La3As2Te (Immm) was studied in PBEsol (remark: without LO-TO splitting), where its top zone-centre optical mode equals 176 1/cm.

AlIn3S2Sn2 (C2) was studied in MACE-MPA-0 (machine-learned potential) (remark: without LO-TO splitting), where its top zone-centre optical mode equals 288 1/cm.

F6FeV (Fm-3m) was studied in PET-OMat-S (machine-learned potential) (remark: not the ground state; without LO-TO splitting), where its top zone-centre optical mode equals 592 1/cm.

Ge5SSe3Te (R3m) was studied in PET-OMAD-S (machine-learned potential) (remark: without LO-TO splitting), where its top zone-centre optical mode equals 242 1/cm.

Within PBEsol, AcO6ScTe (P312) (+1% uniaxial strain parallel to [0001]) (remark: without LO-TO splitting) is found to have a top zone-centre optical mode of 676 1/cm.

MgTe4Y2 (R-3m) (using the MgBi2Te4 cell parameters) was studied in rVV10 (remark: without LO-TO splitting), where its top zone-centre optical mode equals 217 1/cm.

Within PBEsol, AlAsGaSb (Cc) (remark: without LO-TO splitting) is found to have a top zone-centre optical mode of 342 1/cm.

Within PET-OMAD-S (machine-learned potential), MgS (Pmmn) (remark: without LO-TO splitting) is found to have a top zone-centre optical mode of 416 1/cm. Measurements on MgS (Fm-3m) find a highest zone-centre phonon of 240 cm⁻¹ (infrared spectroscopy).

Within rev-vdW-DF2, orthorhombic SiSe2 (Ibam) (at 0.5 GPa) (remark: without LO-TO splitting) is found to have a top zone-centre optical mode of 485 1/cm. In experiments on SiSe2 (bulk chain structure of edge-sharing tetrahedra, Ibam) at ambient pressure, the highest zone-centre phonon is 515 cm⁻¹ (Raman).

Within PET-OMat-S (machine-learned potential), RbCdCl3 (P63/mmc) (+1.5% biaxial strain in the (10-10) plane, other dimensions held) (remark: without LO-TO splitting) is found to have a top zone-centre optical mode of 237 1/cm.

AlLaPt2 (R-3m) was studied in HSE06 (remark: without LO-TO splitting), where its top zone-centre optical mode equals 306 1/cm.

AsO6PSc2 (R3m) was studied in r2SCAN (remark: without LO-TO splitting), where its top zone-centre optical mode equals 850 1/cm.